## Ta3Be2 intermetallic [P4/mbm], wavelength: 633, thickness: 10
PBE results
C* value in CIELAB colour space: 4
fraction of incident solar radiation absorbed by a flat surface: 42 %
light transmittance τ_v of a layer of thickness 10 nm under daylight illumination: 33 %
width of the spectral range with hyperbolic behavior: 0.00 eV
reflectance contrast between polarisations at 633 nm: 5 points

## Br2ClCsSn [P4/mmm]
HSE06 results
calculated E_g: 0.72 eV
observed: Br2ClCsSn (alloy, Pm-3m): band gap = 2.1 eV (diffuse reflectance)

## NO4PW [Pmc2_1]
r²SCAN results
ΔE_f: -1.84 eV/atom

## nickel zirconium telluride NiZrTe [F-43m]
PBEsol results
ΔE_f: -0.37 eV/atom

## double perovskite CeCl6Cs2Na
r2SCAN+rVV10 results
remark: the magnetic order is undecided
magnetic moment: 0.10 μB/atom

## potassium silver telluride KAgTe [P6_3/mmc], element: Ag
PET-OMAD, harmonic (on a structure that the potential relaxed and DFT didn't) results
lowest zone-center optical phonon frequency (MLIP, imaginary shown as negative): 36 1/cm
ω_max(Γ) (MLIP, no LO-TO splitting): 145 1/cm
lowest vibrational wavenumber among modes that double the unit cell (machine-learned force field, negative when imaginary): 24 1/cm
wavenumber of the largest imaginary mode from a machine-learned force field (written as negative, 0 if absent): 0 1/cm
maximum phonon frequency (machine-learning potential): 164 1/cm
mean phonon frequency ⟨ω⟩ (MLIP): 91 1/cm

## BaAu5 intermetallic [P6/mmm]
r2SCAN+rVV10 results
magnetic moment: 0.00 μB/atom

## LiSn [P2/m]
r²SCAN results
width of the spectral range with hyperbolic behavior: 0.00 eV
C* value in CIELAB colour space: 2
color coordinate L*: 89
colour coordinate a*: -2
b* (yellowness/blueness): 0.00
smallest principal plasma frequency ħω_p: 4.43 eV

## Ba5Au4Te3 [P-3m1]
r2SCAN+rVV10 results
mean atomic volume: 35.2 Å3/atom

## yttrium gallium iodide Y2GaI2 [P-3m1]
PBEsol results
resistivity ρ at 300 K: 83.5 μΩ cm

## DyMgCu4 intermetallic [F-43m]
r²SCAN results
remark: 4f moments left out
magnetic moment: 0.00 μB/atom

## sodium antimony disulfide (NaSbS2) [R-3m]
r²SCAN results
mass density: 3.80 g/cc
E_compound − E_competing phases: 64 meV per atom
cohesive energy per atom: 3.13 eV/atom
observed: NaSbS2 (β, NaCl type, high-temperature modification, Fm-3m): density = 3.54 g/cm³ (directly measured, not X-ray density)

## Lu2Cd3Sn3 intermetallic [R-3m]
r2SCAN+rVV10 results
width of the spectral range with hyperbolic behavior: 0.00 eV
C* value in CIELAB colour space: 4
color coordinate L*: 88
colour coordinate a*: -1
b* (yellowness/blueness): 4
smallest principal plasma frequency ħω_p: 4.75 eV

## YbSn intermetallic [P4/mmm]
r²SCAN results
magnetic moment: 0.00 μB/atom

## Sc2TcCu intermetallic [P4/mmm]
r²SCAN results
ΔE_f: -0.25 eV/atom

## GeNaSbTe3 [P3m1]
r²SCAN results
optical dielectric constant: 20.60